We ran r²SCAN on Ca2 O8 Sn3 (space group C2/m) and found that its calculated VBM–CBM gap is 3.27 eV.
We ran r²SCAN on Au1 Mo1 Ti2 (space group Fm-3m) and found that its calculated VBM–CBM gap is 0.00 eV.
We ran HSE on Cd1 O4 Sr3 (space group Cmmm) and found that its calculated VBM–CBM gap is 3.61 eV.
When Ga1 Ge1 P1 Sr2 (space group P2₁/m) is calculated with HSE, the calculated VBM–CBM gap is 0.44 eV.
When Rb3Bi2I6Cl3 (space group P-3m1) is calculated with HSE, the calculated VBM–CBM gap is 2.62 eV.
When Br5 N1 O1 Rb2 Ru1 (space group Pnma) is calculated with HSE, the calculated VBM–CBM gap is 3.10 eV.
We ran GW (G₀W₀@r2SCAN) on ZnInAsTe (space group R3m) (start: r²SCAN) and found that its calculated VBM–CBM gap is 1.04 eV.
When ordered Hg₀.₇₅Cd₀.₂₅Te (space group P-43m) is calculated with HSEsol (remark: without spin-orbit coupling), the calculated VBM–CBM gap is 0.29 eV.
We ran r2SCAN+rVV10 on K2PbBi2 (space group C2/m) (remark: without spin-orbit coupling) and found that its calculated VBM–CBM gap is 0.12 eV.
When Al2 H4 O9 Si2 (space group Cc) is calculated with HSE, the calculated VBM–CBM gap is 7.14 eV.
We ran HSE on Ge1 O5 Pb3 (space group P2₁) and found that its calculated VBM–CBM gap is 3.30 eV.
When ordered Mg₀.₂₅Zn₀.₇₅S (space group P-43m) is calculated with HSE, the calculated VBM–CBM gap is 3.62 eV. Experimentally, Mg0.25Zn0.75S (alloy, P63mc) has a band gap of 3.95 eV (film, 300 K, optical transmission).
When Ni1 O32 Sn3 Zr12 (space group I-42m) (no spin) is calculated with r²SCAN, the calculated VBM–CBM gap is 0.25 eV.
We ran HSE on DyAsTe (space group Pnma) (remark: 4f levels left out) and found that its calculated VBM–CBM gap is 0.54 eV.
We ran HSE on IrIn16Ga15Sb32 (space group Imm2) and found that its calculated VBM–CBM gap is 0.00 eV.
We ran r²SCAN on TaRu7 (space group P-6m2) and found that its calculated VBM–CBM gap is 0.00 eV.
When Ba2 Hf1 O4 (space group Pbam) is calculated with r2SCAN+rVV10, the calculated VBM–CBM gap is 3.39 eV.
We ran r2SCAN+rVV10 on Rb2LiDyBr6 (space group Fm-3m) (remark: 4f levels left out) and found that its calculated VBM–CBM gap is 4.65 eV.
We ran HSEsol on Ag2 K1 S4 Sb1 (space group I-42m) and found that its calculated VBM–CBM gap is 1.50 eV.
When Cr1 Li8 Mg7 O16 Rb8 (space group P1) is calculated with r²SCAN, the calculated VBM–CBM gap is 1.32 eV.
When gamma-brass Ag₅Zn₈ is calculated with GGA-PBEsol, the calculated VBM–CBM gap is 0.00 eV. In experiments on it, the band gap is 0 eV (metallic, no gap).
We ran r2SCANh on As1 Na1 Zn1 (space group P4/nmm) and found that its calculated VBM–CBM gap is 1.44 eV.
We ran HSE on Bi1 Cu1 O1 S1 (space group P4/nmm) and found that its calculated VBM–CBM gap is 1.43 eV. In the lab, it shows a band gap of 1.07 eV (powder, infrared diffuse reflectance).
We ran r²SCAN on C15 F1 Mo32 (space group P2) (no spin) and found that its calculated VBM–CBM gap is 0.00 eV.
We ran r2SCAN+rVV10 on I1 O1 Rb4 (space group Cmcm) and found that its calculated VBM–CBM gap is 0.00 eV.
When Ag4In4(TeO4)(SeO4)7 (space group Cm) is calculated with r2SCANh, the calculated VBM–CBM gap is 2.28 eV.
We ran HSE on 1T-PtS2 (space group P-3m1) and found that its calculated VBM–CBM gap is 1.22 eV. Experimentally, it has a band gap of 0.95 eV (layer-type structure).
We ran HSE06+D3 on Ga1 La1 Se2 (space group Pmc2₁) and found that its calculated VBM–CBM gap is 0.76 eV.
When Ba15 Mg1 O40 Te8 (space group P1) is calculated with r2SCANh, the calculated VBM–CBM gap is 4.02 eV.
When InAsSe (space group Pnma) is calculated with HSE, the calculated VBM–CBM gap is 1.34 eV.
When PdZr15O32 (space group P1) is calculated with HSE, the calculated VBM–CBM gap is 3.49 eV.
When Hf7 O16 W1 (space group P1) is calculated with HSE, the calculated VBM–CBM gap is 2.96 eV.